In the lab, unstrained BaO (Fm-3m) shows a highest zone-centre phonon of 146 cm⁻¹ (infrared TO mode). rock-salt BaO (+1.5% shear strain between [001] and [110]) was studied in PBEsol (remark: without LO-TO splitting), where its top zone-centre optical mode equals 79 cm^-1.
HfZrSnS6 (Cm) was studied in rVV10, where its formation energy from the elements equals -1.27 eV per atom.
ScHf4Ti (#38) was studied in PBEsol, where its compression modulus equals 103 GPa.
TaCoSn (#216) (on the lattice of VCoSn) was studied in PBEsol, where its largest local magnetic moment (spin contribution) equals 0.000 μB.
Within vdW-DF-cx, AgGaSnS4 (#82) is found to have a calculated direct band gap of 1.470 eV.
Within LDA, LaTi2GaC (#123) is found to have a mean density of states in a window of roughly ±0.2 eV centred on EF of 0.991 states/eV per atom, a spin polarization ratio near the Fermi energy of 3.66 % and a largest local magnetic moment (spin contribution) of 0.099 μB.
Au5Ag (Cmmm) (-1% uniaxial strain along [010]) was studied in EAM (force field), where its strain energy per atom equals 0.247 meV/atom and its longitudinal stress in uniaxial tension (+) or compression (−) equals -0.463 GPa.
Within LDA, In3Ga3S3Te2Se (P31m) is found to have a volume of 26.2 A^3/atom.
Within HSE06, Fe2Co (P-3m1) is found to have a volume of 11.8 A^3/atom.
Within MACE-MPA-0 (machine-learned potential), Li2BaSe2 (I4/mmm) is found to have a formation energy from the elements of -1.56 eV per atom.
Within PBEsol, InGa2Al2P5 (Imm2) (remark: without LO-TO splitting) is found to have a top zone-centre optical mode of 444 cm^-1.
Within PET-OMAD-S (machine-learned potential), Ga2PN (P4/mmm) is found to have a volume of 13.2 A^3/atom.
SrSiP2 (#122) was studied in PET-OMat-S (machine-learned potential), where its volume equals 23.2 A^3/atom.
Within PET-OMAD-S+D3(BJ) (machine-learned potential), InAl3PSb3 (#160) (-1% uniaxial strain along [11-20]) is found to have a volume of 27.1 A^3/atom.
Within HSE06, In4AlAs5 (I-4m2) is found to have a calculated E_gap of 0.76 eV.
AgAl5 (#1) was studied in PBEsol (remark: doubtful), where its mean density of states in a window of roughly ±0.2 eV centred on EF equals 0.373 states/eV per atom.
Within PBEsol+SOC, CrNi2 (#194) (on the lattice of CrRh2) is found to have a magnetic moment of 0.25 μB per atom.
VCoGa2 (#123) was studied in HSE06, where its elastic stiffness constant C13 equals 148.1 GPa, its elastic stiffness constant C33 equals 225.8 GPa, its elastic stiffness constant C44 equals 131.5 GPa, its polycrystalline Poisson's ratio ν (Hill average) equals 0.282, its polycrystalline longitudinal sound velocity equals 6.089 km s⁻¹ and its vt (polycrystal) equals 3.353 km s⁻¹.
Nb2W3Mo4 (#164) (-1% biaxial strain in the (0001) plane) was studied in HSE06, where its volume equals 15.8 A^3/atom.
Within BEEF-vdW, Sn2Se3 (C2/m) is found to have a volume of 28.5 A^3/atom.
Hf3Mo2Pd (#123) was studied in PBEsol, where its electrical resistivity at 300 K equals 24.7 μΩ-cm.
Within r2SCAN, FrTl2NbSe2S2 (#42) is found to have a ρ_calc of 5.840 g cm⁻³, an average distance from each atom to its closest neighbor of 2.670 angstrom, a length of lattice vector a of 10.31 angstrom, a b-axis length of 11.85 angstrom, a c-axis lattice parameter of 8.818 angstrom and an avg. NN distance (S) of 2.260 angstrom.
SnMoS2Se2 (#156) was studied in revTPSS, where its mean density of states in a window of roughly ±0.4 eV centred on EF equals 0.381 states/eV per atom.
Cu4SiGeSe6 (Cm) was studied in LDA, where its volume equals 20.4 A^3/atom.
Within HSE12s, MnP-type PtGe (#62) (+3% biaxial strain in the (001) plane) is found to have a mean density of states in a window of roughly ±0.2 eV centred on EF of 0.205 states/eV per atom, a strain energy per atom of 21.42 meV/atom and an average of the two in-plane principal stresses (tension taken as positive) of 6.600 GPa.
Within SevenNet-l3i5 (machine-learned potential), MgZn4O5 (#87) is found to have an elastic stiffness constant C44 of 82.17 GPa, a polycrystalline Poisson's ratio ν (Hill average) of 0.326, a polycrystalline longitudinal sound velocity of 6.482 km s⁻¹, a vt (polycrystal) of 3.294 km s⁻¹ and an elastic Debye temperature θD of 508.4 K.
Within HSE12, Zn7P (#225) is found to have a calculated E_gap of 0.00 eV.
LuAuTe2 (#166) was studied in LAK, where its effective mass of electrons equals 0.24 mₑ.
ZrSi2C3 (Imm2) (-3.6% biaxial strain in the (100) plane, other dimensions held) was studied in HSE06, where its calculated direct band gap equals 0.880 eV, its strain energy per atom equals 54.29 meV/atom and its average of the two in-plane principal stresses (tension taken as positive) equals -21.38 GPa.
Within r2SCAN, Ca2ThTe2S2 (#65) is found to have a formation energy from the elements of -1.97 eV per atom.
Within HSE06, Ca2O2Br3 (#12) is found to have a mean density of states in a window of roughly ±0.4 eV centred on EF of 0.339 states/eV per atom and an ω_max(Γ) of the simulation cell of 1218 cm^-1.
Within rev-vdW-DF2, Sc2HfIr2 (#164) (+2.25% uniaxial strain along [11-20], other dimensions held) is found to have a calculated E_gap of 0.00 eV.